First-principles data

Task: estimate the DFT (LDA) result for KLaHf2O6 (Pmm2).
Answer: mean electron effective mass 0.58 electron masses

Q: What does DFT (LDA) give for AgZn (R-3m) (remark: doubtful)?
A: The mean Fermi velocity is 11.90 10⁵ m/s.

Task: estimate the PET-MAD-S 1.6 (machine-learned potential) result for B2 MgSc (Pm-3m) (uniaxially strained by +2% along [110]).
Answer: volume 23.6 Å³ per atom

Q: What does PBEsol+D3(BJ) give for ordered GaSb<sub>0.25</sub>As<sub>0.75</sub> (P-43m) (in the unit cell of In<sub>4</sub>SbAs<sub>3</sub>)?
A: The theoretical band gap is 0.00 eV.
In experiments on GaSb0.25As0.75 (alloy, F-43m), the band gap is 1.08 eV (film, 300 K, photoemission).

Q: What does DFT-PBE give for AlBPSb (R3m)?
A: The lowest optical phonon at the zone centre (negative if imaginary) is 99.39 cm⁻¹, the mean electronic relative permittivity is 10.64 and the long-wavelength refractive index (mean over directions) is 3.262.

Q: What does HSEsol give for ordered Hf<sub>0.75</sub>Zr<sub>0.25</sub>O<sub>2</sub> (P4/mmm)?
A: The theoretical smallest direct gap is 4.985 eV.

Q: What does SevenNet-l3i5 (machine-learned potential) give for TiSiO<sub>4</sub> (P6<sub>3</sub>mc)?
A: The lowest optical phonon at the zone centre (negative if imaginary) is 16.19 cm⁻¹.

Task: estimate the DFT (LDA) result for a sheet of GeSe.
Answer: electron affinity 3.54 eV

Task: estimate the CHGNet 0.3.0 (machine-learned potential) result for O3-NaScO2 (R-3m) (+3% biaxial strain in the (0001) plane, other dimensions held).
Answer: energy relative to the unstrained cell 16.11 meV/atom and mean in-plane stress, positive in tension 6.987 GPa

Task: estimate the MACE-MPA-0 (machine-learned potential) result for Cu<sub>3</sub>Co<sub>3</sub>Ni<sub>4</sub> (P4mm).
Answer: formation energy 0.02 eV per atom

Task: estimate the DFT-PBE result for BaAlGe (P-6m2) (ε<sub>biax</sub> = +2.25% in the (0001) plane, all other strains zero) (remark: without LO-TO splitting).
Answer: highest zone-center phonon frequency 297 cm⁻¹

Q: What does DFT-r2SCAN give for B1 VC?
A: The elastic constant C44 is 215.2 GPa, the Poisson's ratio (Hill average) is 0.209, the longitudinal speed of sound in a polycrystal is 10.40 km/s, the transverse speed of sound in a polycrystal is 6.310 km/s and the elastic Debye temperature is 999.9 K.
As measured, VC (Fm-3m) has a Poisson's ratio of 0.22 (298 K).

Task: estimate the DFT (LDA) result for PtCu<sub>3</sub>As<sub>2</sub> (P-4m2).
Answer: formation energy -0.03 eV per atom

Q: What does MACE-MPA-0 (machine-learned potential) give for NdLa (R-3m)?
A: The formation energy is 0.00 eV per atom.

Q: What does MACE-MPA-0 (machine-learned potential) give for NiAs2 (Fm-3m)?
A: The bulk modulus is 120 GPa.

Task: estimate the DFT-r2SCAN result for La<sub>3</sub>YO<sub>6</sub> (Pm) ((001) in-plane biaxial strain of -1.5%).
Answer: longest distance from Y to its first shell of neighbours 2.252 Å and strain normal to the (001) plane 1.913 %

Task: estimate the DFT-PBEsol result for Mg5S3Se2 (R3m).
Answer: formation energy -1.33 eV per atom

Q: What does DFT-PBE give for ordered Ba<sub>0.5</sub>Sr<sub>0.5</sub>HfO<sub>3</sub> (P4/mmm) (remark: doubtful)?
A: The hole mass (harmonic mean over directions) is 1.146 m_e.

Task: estimate the rev-vdW-DF2 result for MgSn5O6 (P4mm) (on the lattice of CdSn5O6).
Answer: mean distance to the nearest neighbour 2.188 Å and mean distance from the Mg site to its 4 nearest neighbours 1.992 Å

Task: estimate the DFT-PBE result for Nb<sub>4</sub>CN<sub>3</sub> (Pm-3m).
Answer: lowest optical phonon at the zone centre (negative if imaginary) -183.9 cm⁻¹

Task: estimate the rigid-ion Morse (force field) result for tausonite (SrTiO<sub>3</sub>) ((111) in-plane biaxial strain of -1.5%).
Answer: volume 11.8 Å³ per atom
Measurements on unstrained SrTiO3 (Pm-3m) find a volume of 11.91 Å³/atom (diffraction).

Q: What does DFT-r2SCAN give for Al<sub>2</sub>GeSiO<sub>7</sub> (Cm)?
A: The formation energy is -2.77 eV per atom.

Task: estimate the DFT-PBE result for monoclinic CuF<sub>2</sub> (remark: not the ground state).
Answer: shortest distance from F to its first shell of neighbours 1.950 Å and longest distance from F to its first shell of neighbours 1.960 Å

Task: estimate the DFT-PBEsol result for TiCrC<sub>2</sub> (R-3m) ((11-20) in-plane biaxial strain of -0.8%).
Answer: lattice constant a 2.915 Å, lattice constant c 14.31 Å, density 5.823 g/cm³, mean distance to the nearest neighbour 2.040 Å, shortest distance from C to its first shell of neighbours 2.021 Å and longest distance from C to its first shell of neighbours 2.109 Å

Task: estimate the HSE06@PBE result for ordered RbCl<sub>0.6</sub>Br<sub>0.4</sub> (Immm).
Answer: theoretical band gap 5.68 eV

Q: What does DFT-PBEsol give for alpha-PbF<sub>2</sub> (Pnma) ((010) in-plane biaxial strain of -0.5%)?
A: The lowest optical phonon at the zone centre (negative if imaginary) is 22.28 cm⁻¹, the mean electronic relative permittivity is 3.720 and the long-wavelength refractive index (mean over directions) is 1.929.
Measurements on unstrained PbF2 (orthorhombic, Pnma) find a refractive index of 1.83 (powder, average index). Measurements on unstrained PbF2 (phase not stated) find an electronic permittivity of 3.08.

Task: estimate the DFT (LDA) result for ScSbSeTe<sub>2</sub> (R3m).
Answer: elastic constant C33 70.71 GPa, elastic constant C44 33.68 GPa and Poisson's ratio (Hill average) 0.238

Q: What does DFT-PBEsol give for L10 FePd (ferromagnetically ordered)?
A: The volume is 13.3 Å³ per atom.

Task: estimate the PBEsol+U result for Li<sub>2</sub>MnF<sub>6</sub> (P-31c) (uniaxially strained by +4.5% along [0001]).
Answer: largest spin moment on one atom 2.859 μB

Task: estimate the DFT-PBE result for ordered Hf<sub>0.2</sub>Zr<sub>0.8</sub>O<sub>2</sub> (R-3m).
Answer: hole mass (harmonic mean over directions) 0.715 m_e

Q: What does DFT-r2SCAN give for Bi<sub>2</sub>RuFeO<sub>6</sub> (R3)?
A: The density of states within about 0.2 eV of the Fermi level is 0.596 states/eV per atom, the spin polarisation near the Fermi level is 2.03 % and the largest spin moment on one atom is 3.924 μB.

Task: estimate the DFT-PBE result for HfZrO<sub>3</sub>S (Pmm2) (remark: doubtful: it relaxed to a cell whose proportions differ from the given one's by over 8%).
Answer: mean electron effective mass 0.96 electron masses